DFT results

compound, symmetry, case, method, computed Eg [eV], experiment
cassiterite (tin dioxide), -, -, r²SCAN, 1.72, band gap 3.6 eV (n-type)
Pb3NBi, Pm-3m, -, r²SCAN, 0.00, -
rock-salt potassium bromide, "Fm-3m, cubic", -, HSE, 5.72, band gap 7.4 eV
2H-silicon carbide, -, initial structure: wurtzite, r²SCAN, 2.71, band gap 3.2 eV (2H)